LaCdIn5 (P4/mmm, No. 123); HSE06 (remark: without LO-TO splitting); top zone-centre optical mode 152 cm^-1
Cu2In3Bi2 (C2/m, No. 12); PBEsol (remark: without LO-TO splitting); top zone-centre optical mode 160 cm^-1
CoPd3Ni4 (I4/mmm, No. 139); r2SCAN (remark: without LO-TO splitting); top zone-centre optical mode 265 cm^-1
Ba3HfZr2As6 (C2/m); SevenNet-0 (machine-learned potential) (remark: without LO-TO splitting); top zone-centre optical mode 174 cm^-1
CO2 (Pbcn), at 1.5 GPa; vdW-DF3-opt2 (remark: without LO-TO splitting); top zone-centre optical mode 2408 cm^-1; vs measured: CO2 (alpha-CO2 (cubic), Pa-3): highest zone-centre phonon = 2344 cm⁻¹ (film, 65 K, infrared transmission spectroscopy)
Ba2ScAuO6 (Fm-3m); MACE-MPA-0 (machine-learned potential) (remark: without LO-TO splitting); top zone-centre optical mode 638 cm^-1
CuSiAsS (R3m); PBEsol (remark: without LO-TO splitting); top zone-centre optical mode 549 cm^-1
Cu2HPTe4 (P1, No. 1); SevenNet-0 (machine-learned potential) (remark: without LO-TO splitting); top zone-centre optical mode 1934 cm^-1